HSE06 hybrid DFT run on KYIn2Cl6 in R3, R3 chemical order, 60% hetero-pairs (remark: doubtful: a label or description may not fit the structure that was computed) finished: theoretical energy band gap = 4.38 eV
HLE17 run on Fe4Al3 in I4/mmm finished: magnetic moment per atom = 1.29 Bohr magnetons per atom
DFT (PBEsol) run on HFeOSe in Pm (remark: doubtful) finished: spin polarisation near the Fermi level = -17.05 %
PBEsol+DMFT run on NaInMoF6 in P312, same cell size and shape as NaInTiF6 finished: largest screened d-shell local moment in the paramagnetic phase = 2.733 μ_B, instantaneous d-shell moment (maximum over sites) = 2.876 μ_B
HSE06 hybrid DFT run on Zn2GeO4 in R-3, -1% uniaxial strain along [0001] finished: average transverse strain = 0.327 %
MS-B86bl run on Rh4Zn3Bi in I4/mmm finished: near-Fermi-level density of states (DOS, window half-width ≈ 0.2 eV) = 0.252 states/eV per atom
r2SCAN meta-GGA run on cubic Bi2Sn2O7, (110) plane strained biaxially by -1% finished: cell volume per atom = 13.5 Å3/atom
PET-OMAD-S (machine-learned potential) run on Zr3GaN in Cmcm finished: GH = 78.59 GPa, modulus of elasticity (Hill average) = 196.6 GPa, Poisson's ratio (Voigt–Reuss–Hill average) = 0.251, longitudinal sound speed in the polycrystalline material = 5.772 km/s, shear sound speed (polycrystalline) = 3.328 km/s, Debye temperature from elastic constants = 430.1 K
r2SCAN meta-GGA run on Ca2MgNi4Al3 in P-4m2, -0.8% uniaxial strain parallel to [001] finished: cell volume per atom = 17.2 Å3/atom
DFT (PBEsol) run on Be3HgS4 in P-43m finished: c44 = 48.35 GPa, Poisson's ratio (Voigt–Reuss–Hill average) = 0.299, longitudinal sound speed in the polycrystalline material = 5.606 km/s, shear sound speed (polycrystalline) = 3.002 km/s, Debye temperature from elastic constants = 390.9 K
MACE-MPA-0 (machine-learned potential) run on CeNF in R-3m, strained +3.6% in shear between [1-100] and [0001] finished: energy relative to the unstrained structure = 3.978 meV per atom, σ_shear = 2.442 GPa
HSE06+D3(BJ) run on C22H25Br2NO2S2Pb in P-1 (remark: doubtful: the cell isn't fully relaxed) finished: cell volume per atom = 11.6 Å3/atom
r2SCAN meta-GGA run on Mn2CoAl in F-43m, (110) plane strained biaxially by -0.75% finished: cell volume per atom = 12.8 Å3/atom
r2SCAN meta-GGA run on PdCu5 in P-62m finished: near-Fermi-level density of states (DOS, window half-width ≈ 0.2 eV) = 0.330 states/eV per atom, GH = 47.05 GPa, modulus of elasticity (Hill average) = 128.9 GPa, c11 = 234.6 GPa, c12 = 153.8 GPa, c13 = 109.8 GPa
HSE06 hybrid DFT run on LuSeO3F in P-1, (001) plane strained biaxially by -0.5% finished: theoretical direct band gap = 5.615 eV
DFT (PBEsol) run on Ag5Te2Se in C2/c (remark: doubtful: the average over energy may be far from the value at the Fermi level itself, and can even change the other way) finished: near-Fermi-level density of states (DOS, window half-width ≈ 0.4 eV) = 0.339 states/eV per atom
GLLB-SC run on Zn6S2Te3Se in P1, at p = 2 GPa finished: hole effective mass (harmonic mean over directions) = 0.324 m_e
HSEsol run on B2 RhAl in Pm-3m, +1% biaxial strain in the (110) plane finished: theoretical energy band gap = 0.00 eV
r²SCAN+D3(BJ) run on WTiS2Se2 in P-6m2, +2.4% biaxial strain in the (0001) plane, other dimensions held finished: ⟨dNN⟩ = 2.503 angstrom, distance from titanium to the closest atom in its first coordination shell = 2.457 angstrom, longest Ti–neighbour distance in the first coordination sphere = 2.457 angstrom
HSE06 hybrid DFT run on β-Mg2V2O7, (001) plane strained biaxially by -3% finished: a = 4.773 angstrom, unit-cell parameter b = 5.266 angstrom, c = 11.04 angstrom, calculated density = 3.317 g/cm^3, ⟨dNN⟩ = 1.732 angstrom, distance from oxygen to the closest atom in its first coordination shell = 1.611 angstrom [experimental value: Mg2V2O7 (triclinic, P-1): a = 4.93, b = 5.42, c = 10.679 Å (powder XRD, on the paper's own axes); unstrained Mg2V2O7 (triclinic, P-1): density = 3.1 g/cm³ (observed density)]
r2SCAN meta-GGA run on Mg3In2Ga3 in Immm finished: near-Fermi-level density of states (DOS, window half-width ≈ 0.2 eV) = 0.370 states/eV per atom
revTPSS run on In2SbAs in P-4m2 finished: theoretical energy band gap = 0.00 eV [experimental value: InAs0.50Sb0.50 (alloy, zinc blende, F-43m): band gap = 0.11 eV (film, 5 K, magneto-infrared transmission)]
DFT (PBEsol) run on Ti2Mo2C3 in R-3m, on the lattice of Zr2Mo2C3 finished: near-Fermi-level density of states (DOS, window half-width ≈ 0.2 eV) = 0.545 states/eV per atom
DFT (PBEsol) run on B1 RbF, +2% [110] uniaxial strain, lateral dimensions fixed finished: energy relative to the unstrained structure = 1.259 meV per atom, applied uniaxial stress (σ > 0 for tension) = 0.883 GPa